DFT results

At the r2SCAN+D3(BJ) level, monoclinic ordered YInSe1.5S1.5 [Cm] shows a density of 4.550 g/cm³, a mean distance to the nearest neighbour of 2.571 Å, a lattice constant a of 20.04 Å, a lattice constant b of 4.078 Å, a lattice constant c of 7.036 Å and a β of the conventional cell of 109.9 °.

At the DFT (PBEsol) level, rhombohedral Hf3Al2B4 [R32] (+1.6% uniaxial strain along [1-100], other dimensions held) shows a lowest optical phonon at the zone centre (negative if imaginary) of 111.7 cm⁻¹.

According to PBEsol+SOC, Sc3TiIn4 [I4/mmm] has a net moment of 0.2 μB per atom.

At the optB88-vdW level, Sn2SiS2Se4 [P3m1] (at 1 GPa) shows a calculated smallest direct gap of 0.544 eV.

At the HSE06 hybrid DFT level, orthorhombic Ag2CdGeS2Se2 [Fmm2] (on the lattice of Ag2CdSnS2Se2) shows a calculated band gap of 1.0 eV.

At the r2SCAN meta-GGA level, Na2NbO3F [I4mm] shows a lowest optical phonon at the zone centre (negative if imaginary) of -37.66 cm⁻¹, a mean electronic relative permittivity of 3.424, a long-wavelength refractive index (mean over directions) of 1.851 and a birefringence (extraordinary less ordinary index) of -0.327.

According to DFT (PBEsol), tetragonal Rb2NaAuO [P4/mmm] (remark: without LO-TO splitting) has a top optical phonon of 414 cm⁻¹.

At the optB88-vdW level, TiWS2Te2 [P-6m2] (+2% uniaxial strain along [11-20], other dimensions held) (remark: doubtful: the cells may be in different spin or electronic states, so their differences needn't come from the stated change) shows a net moment of 0.0 μB per atom.

At the PET-MAD-S 1.6 (machine-learned potential) level, hexagonal KZnSb [P-6m2] shows a volume of 31 Å³ per atom. As measured, KZnSb (P63/mmc) has a volume of 31.24 Å³/atom (diffraction).

According to PET-OMat-S+D3(BJ) (machine-learned potential), triclinic NSe2O [P-1] (at 1 GPa) has a lowest optical phonon at the zone centre (negative if imaginary) of 39.12 cm⁻¹.

According to r2SCAN meta-GGA, rhombohedral InGa6As7 [R3m] (on the lattice of InGa6P7) has a mean distance to the nearest neighbour of 2.372 Å and a mean distance from the As site to its 4 nearest neighbours of 2.391 Å.

According to HSE06+D3(BJ), monoclinic N2S3O2 [C2/c] (remark: without LO-TO splitting) has a top optical phonon of 1271 cm⁻¹.

At the rVV10 level, tetragonal RbGaTe2 [I4/mcm] shows an energy of formation of -0.7 eV per atom.

According to PET-OMAD-S (machine-learned potential), MoPt2-type VPt2 (-1.5% biaxial strain in the (010) plane) (remark: without LO-TO splitting) has a top optical phonon of 240 cm⁻¹.

At the rVV10 level, R-Nb2O5 [C2/m] (-3% uniaxial strain along [001]) shows an energy relative to the unstrained cell of 10.35 meV/atom and a uniaxial stress, positive in tension of -8.167 GPa.

At the r2SCAN meta-GGA level, monoclinic Sn6S5Se [C2/m] shows a volume of 25 Å³ per atom.

According to HSE06 hybrid DFT, tetragonal ThSiSe [I4/mmm] (+3% shear strain between [110] and [001]) (remark: without LO-TO splitting) has a top optical phonon of 327 cm⁻¹.

According to rigid-ion Morse (force field), tetragonal Li2O (lithium oxide) [P42/mnm] (-3.6% biaxial strain in the (110) plane) has a volume of 9 Å³ per atom. Measurements on unstrained Li2O (Fm-3m) find a volume of 8.22 Å³/atom (diffraction).

According to DFT (PBEsol), orthorhombic Ba3CaBiTe2Br [Immm] has a volume of 39 Å³ per atom.

According to HSE06 hybrid DFT, tetragonal Ti2NiAg [P4mm] has an energy of formation of -0.1 eV per atom.

At the HSE06 hybrid DFT level, cubic LiVOsPb [F-43m] (remark: doubtful: it includes the strain energy of another functional's geometry) shows an energy of formation of 0.0 eV per atom.

At the HSE06 hybrid DFT level, CaZnBr2 [R-3m] shows a calculated band gap of 3.0 eV.

At the r2SCAN meta-GGA level, trigonal KYS2 [P-3m1] shows a lowest optical phonon at the zone centre (negative if imaginary) of 83.46 cm⁻¹, a mean electronic relative permittivity of 4.362, a long-wavelength refractive index (mean over directions) of 2.088 and a birefringence (extraordinary less ordinary index) of -0.231.

At the Stillinger-Weber (force field) level, orthorhombic CdZn2Se2Te [Cmc21] shows a lowest optical phonon at the zone centre (negative if imaginary) of 68.09 cm⁻¹.